Calculated properties

According to HSE12s, Y2CrN (R-3m) (+3% biaxial strain in the (0001) plane, other dimensions held) has a magnetic moment of 0.83 μB/atom.

At the r2SCAN meta-GGA level, MoMn4 (I4/m) (remark: doubtful) shows a magnetic moment of 2.49 μB/atom.

At the vdW-DF2 level, Ag2NiGeS4 (I-4) shows a magnetic moment of 0.25 μB/atom.

At the WC level, NbTiMn4 (F-43m) (on the lattice of HfTiMn4) shows a magnetic moment of 0.36 μB/atom.

At the DFT (PBEsol) level, monoclinic wolframite-type CuWO4 (P2/c) (+1% biaxial strain in the (010) plane) (remark: not the ground state) shows a magnetic moment of 0.16 μB/atom.

At the v2-sregTM level, Gd3CsNa2S6 (C2/m) shows a magnetic moment of 1.75 μB/atom.

According to HSE06 hybrid DFT, EuLiSF (P4/nmm) has a magnetic moment of 1.75 μB/atom.

At the revTPSS level, Fe2CoGe (F-43m) shows a magnetic moment of 1.26 μB/atom. Experimentally, it has a saturation moment per atom of 1.25 μB (polycrystal, 5 K, SQUID magnetometry at 5 T).